When Cd3Se2S (space group Cmc21) is calculated with Stillinger-Weber (force field), the V/N is 26.7 A^3/atom.

We ran MACE-MPA-0+D3(BJ) (machine-learned potential) on ordered Hf0.5Zr0.5SiO4 (space group I-4m2) and found that its V/N is 11.0 A^3/atom.

We ran DFT (PBEsol) on spinel CdGa2O4 (space group Fd-3m) and found that its V/N is 11.5 A^3/atom.

We ran DFT (PBEsol) on LuTaO4 (space group I41/amd) and found that its V/N is 14.0 A^3/atom. In experiments on LuTaO4 (P2/c), the volume is 11.92 Å³/atom (diffraction).

We ran MACE-MPA-0 (machine-learned potential) on HfTa3Se8 (space group Pmmm) and found that its V/N is 24.3 A^3/atom.

When Al2Ga2SbAs3 (space group Cmm2) is calculated with DFT (r2SCAN), the V/N is 24.4 A^3/atom.

When HfZrC2 (space group R-3m) is calculated with DFT (PBEsol), the V/N is 12.5 A^3/atom.

When HfPt2Se2S3Te (space group Cm) is calculated with PBE+D3(BJ), the V/N is 21.5 A^3/atom.

We ran DFT (PBE) on TiW (space group Cmmm) and found that its V/N is 16.2 A^3/atom.

When wurtzite ZnO (space group P63mc) is calculated with DFT (PBEsol), the V/N is 11.9 A^3/atom. In the lab, it shows a volume of 11.90 Å³/atom (298 K, diffraction).

When cubic SnO2 (space group Pa-3) is calculated with MACE-MPA-0 (machine-learned potential), the V/N is 11.4 A^3/atom. Measurements on SnO2 (P42/mnm) find a volume of 11.91 Å³/atom (diffraction).

When GeCSi6 (space group Pm) is calculated with DFT (PBE), the V/N is 17.9 A^3/atom.